Computed values

compound & space group & system & functional & remark & result & experiment \\
\hline
α-Co$_{2}$Si & - & (100)-oriented surface, 9.6 Å film & PBEsol & - & surface energy 2.8 J/m² & - \\
orthorhombic LaGaO3 & Pnma & (100) surface, 5.5 Å film & PBEsol & - & electron affinity 2.6 eV & - \\
Bi7AsSe4 & P3m1 & neutral As-on-Bi antisite (site 2 of 7), 36-atom cell & r2SCAN & doubtful & density of states within about 0.4 eV of the Fermi level 0.430 states/eV per atom & - \\
zinc blende InBi & - & - & PBE & - & volume 40 Å³ per atom & InBi (P4/nmm): volume 29.88 Å³/atom (diffraction) \\
BiSbSTe$_{2}$ & - & sheet & LAK & - & electron affinity 4.0 eV & - \\
trigonal HfZr$_{2}$CN$_{2}$ & P$\bar{3}$m1 & (10$\bar{1}$0)-oriented surface, 5.6 Å film & PBEsol & - & work function 3.6 eV & - \\
trigonal Ga$_{2}$NP & P3m1 & (11$\bar{2}$0)-oriented surface, 3.5 Å film & PBE+D3(BJ) & doubtful: it includes the strain energy of another functional's geometry & surface energy 0.8 J/m² & - \\
pyrite-type CdS2 & Pa-3 & Br substituting for S, 1 in 16 & LDA & - & largest spin moment on one atom 0.634 μB & - \\
hexagonal Y$_{4}$As$_{2}$S$_{3}$ & P$\bar{6}$m2 & Y-site La (La$_{\mathrm{Y}}$) (10-fold site), 1 in 12 & HSE03 & doubtful: the k-points may have missed a band edge, or a crossing of bands & calculated widest gap near the Fermi level 0.537 eV; calculated gap between filled and empty levels 0.537 eV & - \\
trigonal PtS$_{2}$ & P$\bar{3}$m1 & sheet, 1 layer & LAK & - & electron affinity 4.5 eV & - \\
trigonal BaSr$_{2}$Ti$_{2}$SnO$_{9}$ & P3m1 & neutral antisite Ti on the Sr sublattice (Ti$_{\mathrm{Sr}}$) (site 1 of 2), 30-atom cell, from the pure elements & PBE & - & formation energy 2.7 eV & - \\
W2CuAl5 & Cmmm & Cr substituting for W (next to 12 Al), under +1.6% of biaxial strain in the (110) plane, 25% Cr & r2SCAN & - & density of states within about 0.4 eV of the Fermi level 0.288 states/eV per atom; spin polarisation near the Fermi level -6.96 %; net spin moment of the cell 2.293 μB; largest spin moment on one atom 2.737 μB & - \\
cubic Sn$_{3}$PbSe$_{4}$ & Pm$\bar{3}$m & - & PBEsol & - & volume 27 Å³ per atom & - \\
CuPt-ordered In$_{2}$AsSb & - & (11$\bar{2}$0)-oriented surface, 6.7 Å film & PBEsol+D3 & - & electron affinity 4.4 eV & - \\
tetragonal NbCo$_{2}$Al & P4/mmm & neutral vacant Nb site (Va$_{\mathrm{Nb}}$), 32-atom cell, from the pure elements & MACE-MPA-0 (machine-learned potential) & - & formation energy 2.4 eV & - \\
orthorhombic TaWO$_{4}$ & Cmmm & - & PBEsol & doubtful: the cell's symmetry or starting geometry may have kept it from a lower structure & density of states within about 0.4 eV of the Fermi level 0.402 states/eV per atom & - \\
orthorhombic Pt$_{3}$PdSi$_{4}$ & Pmc2$_{1}$ & - & MACE-MPA-0 (machine-learned potential) & - & bulk modulus 178 GPa & - \\
Si2GeSn & P3m1 & - & PW91 & doubtful: it includes the strain energy of another functional's geometry & formation energy 0.1 eV per atom & - \\
tetragonal Sr$_{3}$CuFe$_{2}$O$_{6}$ & P4/mmm & neutral vacant Sr site (Va$_{\mathrm{Sr}}$) (site 2 of 2), 48-atom cell & PBEsol & - & density of states within about 0.4 eV of the Fermi level 0.448 states/eV per atom; spin polarisation near the Fermi level -55.78 %; largest spin moment on one atom 2.588 μB & - \\
antifluorite Mg$_{2}$Sn & Fm$\bar{3}$m & (111)-oriented surface, 3.9 Å film & PBE & - & surface energy 0.5 J/m² & - \\
monoclinic In$_{2}$GaAlN$_{4}$ & Cm & - & HSE06@PBE & - & calculated band gap 1.8 eV & - \\
rhombohedral NbSiC$_{2}$ & R3m & - & PET-MAD-S 1.6 (machine-learned potential) & - & shear modulus (Hill average) 98.15 GPa; Young's modulus (Hill average) 252.8 GPa; elastic constant C11 352.8 GPa; elastic constant C12 78.27 GPa; elastic constant C13 136.4 GPa; elastic constant C33 391.8 GPa & - \\
WMoSe2Te2 & - & sheet & HSE06@PBE & doubtful & electron affinity 3.8 eV & - \\
Fe2CoNi & P4/mmm & (110) surface, 6.1 Å film & PBEsol & - & surface energy 2.3 J/m² & - \\